Compound; Space group; Case; Method; V/N [Å^3/atom]; expt.
Te; P3121, trigonal; [0001] axis strained uniaxially by +2.4%; r2SCAN-L; 36.4; unstrained Te (P3121): volume = 33.99 Å³/atom (diffraction)